{"formula": "(1 0 0) ordered CuIn0.5Al0.5Se2 surface", "sg": "I-42m", "case": "8.5 Å film", "xc": "HSE06", "calculated Eg (direct) [eV]": 1.255}
{"formula": "(10-10) CdO surface", "sg": "P6_3/mmc", "case": "10.0 Å film", "xc": "r2SCAN+D4+SOC", "calculated Eg (direct) [eV]": 0.839, "measured": "CdO (Fm-3m): smallest direct gap 2.22 eV (polycrystal, optical, degenerate n-type, annealed at 800 C, Burstein shifted, photocurrent spectroscopy)"}
{"formula": "SrCaMgAsSb", "sg": "Cmc2_1", "xc": "HISS", "calculated Eg (direct) [eV]": 1.971}
{"formula": "InGaAl2O6", "sg": "C2/c", "case": "(001) surface, 10.4 Å film", "xc": "HSE12s+SOC", "calculated Eg (direct) [eV]": 3.645}
{"formula": "SrYAuSe3", "case": "slab cut parallel to the (010) plane, about 8 Å thick (on the ordered crystal's own axes), with Te for the outermost Se", "xc": "HSE06", "calculated Eg (direct) [eV]": 1.822}
{"formula": "ZnSiO3", "sg": "Pnc2", "xc": "HSE06", "calculated Eg (direct) [eV]": 5.020}
{"formula": "(1 0 0) ordered SnS0.2Se0.8 surface", "sg": "C2/m", "case": "12.1 Å film", "xc": "HLE16", "calculated Eg (direct) [eV]": 1.382}
{"formula": "(0 1 0) Pb3SSe2 surface", "sg": "P2_1/m", "case": "4.3 Å film", "xc": "HSE06", "calculated Eg (direct) [eV]": 2.438}
{"formula": "RhPSe", "sg": "P2_13", "xc": "HSE12", "calculated Eg (direct) [eV]": 2.401}
{"formula": "ordered GeSe0.5Te0.5", "sg": "Pmc2_1", "case": "2D sheet, 2 layers", "xc": "GW (G₀W₀@r2SCAN)", "remark": "doubtful: the cells may differ in a second way, such as a distortion that only some of them made, so their differences needn't come from the stated change", "calculated Eg (direct) [eV]": 0.943}
{"formula": "geikielite (MgTiO3)", "sg": "R-3", "case": "(10-11) facet, 8.3 Å film", "xc": "HISS", "calculated Eg (direct) [eV]": 5.983, "measured": "bulk MgTiO3 (R-3): band gap 3.7 eV (298 K)"}
{"formula": "ordered InGaSe2.5Te0.5", "sg": "Cm", "case": "2D sheet, 1 layer", "xc": "BEEF-vdW", "calculated Eg (direct) [eV]": 0.572}
{"formula": "KNa2Sb", "sg": "Fm-3m", "case": "(110) surface, 5.4 Å film", "xc": "PBEsol", "calculated Eg (direct) [eV]": 0.406, "measured": "KNa2Sb (cubic, Fm-3m): band gap 1.0 eV (p-type photocathode)"}
{"formula": "RbCl3", "sg": "P-1", "xc": "HSE12s", "remark": "doubtful: differences from other cells or methods may come from unequal k-meshes, smearings or other settings", "calculated Eg (direct) [eV]": 3.609}
{"formula": "B2S2O9", "sg": "C2", "case": "sheet, 2 layers", "xc": "r2SCAN+D4", "calculated Eg (direct) [eV]": 8.013}
{"formula": "(0 0 1) MoSi2O6 surface", "sg": "C2/c", "case": "7.3 Å film", "xc": "PBEsol", "calculated Eg (direct) [eV]": 0.353}
{"formula": "YBiV2O8", "sg": "I-4m2", "case": "(100) surface, 10.8 Å film", "xc": "LDA+U", "calculated Eg (direct) [eV]": 3.077, "measured": "bulk Bi0.5Y0.5VO4 (alloy, I41/amd): band gap 2.7 eV (diffuse reflectance onset)"}
{"formula": "(11-20) Ca2AuO2Br surface", "sg": "R-3m", "case": "9.4 Å film", "xc": "HSE06", "calculated Eg (direct) [eV]": 3.467}
{"formula": "BeZnS2", "sg": "Pmn21", "xc": "rev-vdW-DF2+U", "calculated Eg (direct) [eV]": 2.974}
{"formula": "RbSb", "sg": "P212121", "xc": "HSE06", "calculated Eg (direct) [eV]": 1.088, "measured": "band gap 0.88 eV"}
{"formula": "BaMgS2", "case": "slab cut parallel to the (001) plane, about 9 Å thick (on the ordered crystal's own axes), with Sr for the outermost Ba", "xc": "r2SCAN", "calculated Eg (direct) [eV]": 2.984}
{"formula": "(0 1 0) Rb2Cd2OSe2 surface", "sg": "C2/m", "case": "8.5 Å film", "xc": "r2SCAN", "calculated Eg (direct) [eV]": 1.927}
{"formula": "InAs", "sg": "P42/mnm", "case": "(001) surface, 4.3 Å film", "xc": "HSEsol", "calculated Eg (direct) [eV]": 2.314, "measured": "bulk InAs (sphalerite, F-43m): band gap 0.36 eV (at Γ)"}
{"formula": "(1 1 0) CdSn3Te4 surface", "sg": "P4/mmm", "case": "12.4 Å film", "xc": "HISS", "remark": "doubtful", "calculated Eg (direct) [eV]": 0.830, "measured": "CdSn3Te4 (rock salt, Fm-3m): optical gap 0.8 eV (film, 298 K, direct, approximate, optical transmission)"}